Calculated properties

1. trigonal Co$_{3}$ZnSi$_{5}$ (space group P3m1), (11$\bar{2}$0) facet, t$_{film}$ = 5.7 Å: DFT-PBE E$_{surf}$ 1.53 J/m2
2. Li4NH (space group I41/a), (110) surface, 5.1 Å film: DFT (r2SCAN) E$_{surf}$ 0.88 J/m2
3. trigonal Cu$_{2}$ScGaO$_{4}$ (space group P$\bar{3}$m1), substitutional Ti impurity at the Ga site, substitution level 1/4: vdW-DF-cx (remark: doubtful: the moment doesn't fit the electron count, so bands are partly filled on this k-mesh) net spin magnetic moment per cell 0.852 Bohr magnetons, largest local magnetic moment (spin contribution) 0.661 Bohr magnetons
4. NaSbTe2 (space group R-3m), (11-20) surface, 10.9 Å film: PET-OMat-S+D3(BJ) (machine-learned potential) E$_{surf}$ 0.57 J/m2
5. hexagonal ordered GaSe$_{0.5}$S$_{0.5}$ (space group P$\bar{6}$m2), substitutional Cd impurity at the Ga site (next to 1 Ga and 3 S), substitution level 1/16: hybrid DFT (HSE06) (remark: doubtful) net spin magnetic moment per cell 0.500 Bohr magnetons, largest local magnetic moment (spin contribution) 0.079 Bohr magnetons
6. orthorhombic ordered Ta$_{0.5}$Nb$_{0.5}$As$_{0.5}$P$_{0.5}$ (space group Imm2): PET-MAD-S 1.6 (machine-learned potential) (remark: without LO-TO splitting) highest phonon wavenumber at q = 0 (without LO–TO splitting) 357 cm⁻¹
7. trigonal AuCuSb$_{2}$ (space group P$\bar{3}$m1), (10$\bar{1}$0) facet, t$_{film}$ = 14.9 Å: DFT-PBEsol E$_{surf}$ 0.55 J/m2
8. tetragonal Cu$_{2}$TlTe$_{2}$ (space group I4/mmm): DFT (r2SCAN) lattice parameter along the a axis 4.011 angstrom, lattice parameter c 15.53 angstrom [experimental value: c = 15.21 Å (single crystal, single-crystal X-ray diffraction)]
9. tetragonal BaCdSbF (space group P4/nmm), (100) facet, t$_{film}$ = 7.0 Å: PBE+D3(BJ) (remark: doubtful: it includes the strain energy of another functional's geometry) E$_{surf}$ 0.78 J/m2
10. orthorhombic ordered Hf$_{0.75}$Zr$_{0.25}$O$_{2}$ (space group Immm): DFT-PBE isotropic aggregate V$_{S}$ 3.516 km/s, elastic-constant Debye temperature T$_{D}$ 499.5 K
11. ZrTiO4 (space group I-4m2): DFT (LDA) lattice parameter along the a axis 3.860 angstrom, lattice parameter c 10.07 angstrom, ρ$_{calc}$ 4.493 g/cm3, mean nearest-neighbor separation 1.965 angstrom, shortest interatomic distance 1.950 angstrom [experimental value: ZrTiO4 (orthorhombic, Pbcn): density = 5.15 g/cm³ (theoretical density from unit cell)]
12. monoclinic Ru$_{2}$GaP (space group P2$_{1}$), (100) facet, t$_{film}$ = 9.5 Å: DFT-PBE mean nearest-neighbor separation 2.341 angstrom, slab thickness between the outermost nuclei 8.732 angstrom, shortest interatomic distance 2.249 angstrom
13. cubic ordered Mg$_{0.75}$Zn$_{0.25}$Se (space group Pm$\bar{3}$m): PW91 (remark: doubtful) DOS within ~0.4 eV of E$_{F}$ 0.064 states/eV per atom
14. CoNiSi4 (space group R-3m), (11-20) surface, 7.5 Å film: DFT-PBEsol mean nearest-neighbor separation 2.299 angstrom, slab thickness between the outermost nuclei 5.753 angstrom, shortest interatomic distance 2.274 angstrom
15. hexagonal ordered W$_{0.75}$Mo$_{0.25}$S$_{2}$ (space group P$\bar{6}$m2): PBE0@PBE computed max. energy gap near E$_{F}$ 2.050 eV, computed energy of the lowest unoccupied state relative to the highest occupied state 2.050 eV [experimental value: W0.75Mo0.25S2 (alloy, P63/mmc): band gap = 2.27 eV (1 layer, 300 K, scanning tunnelling spectroscopy)]
16. magnesium oxide (MgO), slab model of the (0001) surface, thickness ≈ 11 Å: DFT-PBE EA 2.22 eV
17. monoclinic ordered Sc$_{0.75}$In$_{0.25}$N (space group C2/m), substitutional Al impurity at the In site, substitution level 1/4: DFT-PBEsol substitution energy E$_{sub}$ -2.47 eV
18. trigonal tantalum disilicide (TaSi$_{2}$) (space group P3$_{2}$12), neutral missing Si atom (site 1 of 2), supercell of 27 atoms: DFT-PBEsol DOS within ~0.4 eV of E$_{F}$ 0.303 states/eV per atom
19. trigonal ordered PbSi$_{0.25}$Ge$_{1.75}$ (space group P3m1): PET-OMat-S (machine-learned potential) volume per atom 29.8 A^3/atom
20. cubic hafnium oxysulfide (HfOS) (space group P2$_{1}$3), (001) facet, t$_{film}$ = 11.3 Å: PBE0@PBE ionization energy 6.08 eV
21. FeB-type titanium monosilicide: MACE-MPA-0 (machine-learned potential) volume per atom 14.7 A^3/atom
22. rocksalt aluminum arsenide, (001) facet, t$_{film}$ = 13.1 Å: DFT-PBE DOS within ~0.2 eV of E$_{F}$ 0.390 states/eV per atom
23. rhombohedral BiSbSeTe$_{2}$ (space group R3m), atomically thin sheet, 1-layer slab: PET-MAD-S 1.6+D3(BJ) (machine-learned potential) enthalpy of formation -0.22 eV atom⁻¹
24. SnSi5C3Ge3 (space group P1), P substituting for Ge (site 1 of 3), 1 in 6: DFT-PBEsol DOS within ~0.4 eV of E$_{F}$ 0.146 states/eV per atom